With r2SCAN meta-GGA, we obtain for Al2GaInO6 in No. 148 (remark: without LO-TO splitting) a highest phonon wavenumber at q = 0 (without LO–TO splitting) of 712 cm⁻¹.
With HSE06 hybrid DFT, we obtain for AgNiPdSn2 in No. 156 (remark: without LO-TO splitting) a highest phonon wavenumber at q = 0 (without LO–TO splitting) of 204 cm⁻¹.
With PET-MAD-S 1.6 (machine-learned potential), we obtain for Al6As7B in No. 160 (remark: without LO-TO splitting) a highest phonon wavenumber at q = 0 (without LO–TO splitting) of 618 cm⁻¹.
With r2SCAN meta-GGA, we obtain for FeIrRhW in No. 119 (remark: without LO-TO splitting) a highest phonon wavenumber at q = 0 (without LO–TO splitting) of 244 cm⁻¹.
With HSE06+D3, we obtain for chlorine in No. 14 (remark: doubtful: it relaxed to a cell whose proportions differ from the given one's by over 8%; without LO-TO splitting) a highest phonon wavenumber at q = 0 (without LO–TO splitting) of 559 cm⁻¹. When Cl (Cmce) is measured, the highest zone-centre phonon is 539 cm⁻¹ (Raman spectroscopy).
With HSE06 hybrid DFT, we obtain for LuCoIrGe2 in I-4m2 (-0.75% biaxial strain in the (001) plane) (remark: without LO-TO splitting) a highest phonon wavenumber at q = 0 (without LO–TO splitting) of 306 cm⁻¹.
Calculations on BaGeZn in No. 194 with HISS (remark: without LO-TO splitting) yield a highest phonon wavenumber at q = 0 (without LO–TO splitting) of 197 cm⁻¹.
With HISS, we obtain for PtB in Cmcm (on the lattice of NiB) (remark: without LO-TO splitting) a highest phonon wavenumber at q = 0 (without LO–TO splitting) of 946 cm⁻¹.
With PET-OMat-S (machine-learned potential), we obtain for As2BaCdSr in No. 36 (remark: without LO-TO splitting) a highest phonon wavenumber at q = 0 (without LO–TO splitting) of 166 cm⁻¹.
Calculations on defect chalcopyrite manganese thiogallate (+3% biaxial strain in (001), no Poisson relaxation) with GGA-PBEsol (remark: without LO-TO splitting) yield a highest phonon wavenumber at q = 0 (without LO–TO splitting) of 336 cm⁻¹.
With GGA-PBEsol, we obtain for IrKTe2 in No. 164 (remark: without LO-TO splitting) a highest phonon wavenumber at q = 0 (without LO–TO splitting) of 184 cm⁻¹.
Calculations on Ga5IrTa in No. 123 with PET-OMat-S (machine-learned potential) (remark: without LO-TO splitting) yield a highest phonon wavenumber at q = 0 (without LO–TO splitting) of 238 cm⁻¹.
With GGA-PBEsol, we obtain for AsI5Rb2 in No. 107 (remark: without LO-TO splitting) a highest phonon wavenumber at q = 0 (without LO–TO splitting) of 230 cm⁻¹.
With HISS, we obtain for CdSnTe4Zn2 in No. 12 ((010)-plane biaxial strain: +3%) (remark: doubtful: this method may have relaxed the cell to another structure than the given one; without LO-TO splitting) a highest phonon wavenumber at q = 0 (without LO–TO splitting) of 153 cm⁻¹.
Calculations on Sc3Pd2Ni in P4/mmm (-3% uniaxial strain along [110], other dimensions held) with MACE-MPA-0 (machine-learned potential) (remark: without LO-TO splitting) yield a highest phonon wavenumber at q = 0 (without LO–TO splitting) of 223 cm⁻¹.
With GGA-PBEsol, we obtain for Ba2IrNiO6 in No. 225 ((001)-plane biaxial strain: +1%) (remark: without LO-TO splitting) a highest phonon wavenumber at q = 0 (without LO–TO splitting) of 673 cm⁻¹.
Calculations on AlPtTa in No. 74 with HSE06 hybrid DFT (remark: without LO-TO splitting) yield a highest phonon wavenumber at q = 0 (without LO–TO splitting) of 518 cm⁻¹.
With PET-OMat-S (machine-learned potential), we obtain for Al2Ni3PdTi2 in No. 115 (sheared by +1.5% between the [001] and [100] axes) (remark: without LO-TO splitting) a highest phonon wavenumber at q = 0 (without LO–TO splitting) of 329 cm⁻¹.
With r2SCAN meta-GGA, we obtain for monoclinic BaBiO3 in C2/m (remark: without LO-TO splitting) a highest phonon wavenumber at q = 0 (without LO–TO splitting) of 515 cm⁻¹. Experimentally, BaBiO3 (C2/m) has a highest zone-centre phonon of 565 cm⁻¹ (breathing-distorted perovskite, Raman scattering).
With MACE-MPA-0 (machine-learned potential), we obtain for HfNbO6W in No. 1 (in the unit cell of WHfTiO6) (remark: without LO-TO splitting) a highest phonon wavenumber at q = 0 (without LO–TO splitting) of 754 cm⁻¹.
Calculations on Li9NSe3 in No. 221 with GGA-PBEsol (remark: without LO-TO splitting) yield a highest phonon wavenumber at q = 0 (without LO–TO splitting) of 546 cm⁻¹.
With GFN1-xTB (tight binding), we obtain for C4Si3Ti in No. 115 (remark: without LO-TO splitting) a highest phonon wavenumber at q = 0 (without LO–TO splitting) of 767 cm⁻¹.
Calculations on barium disilicide in No. 212 (uniaxial [001] strain of +0.5%) with vdW-DF3-opt2 (remark: without LO-TO splitting) yield a highest phonon wavenumber at q = 0 (without LO–TO splitting) of 355 cm⁻¹. As measured, BaSi2 (orthorhombic, Pnma) has a highest zone-centre phonon of 486 cm⁻¹ (film, Raman microscopy).
Calculations on α-boron ((0001)-plane biaxial strain: +2.4%) with GGA-PBEsol (remark: without LO-TO splitting) yield a highest phonon wavenumber at q = 0 (without LO–TO splitting) of 1151 cm⁻¹.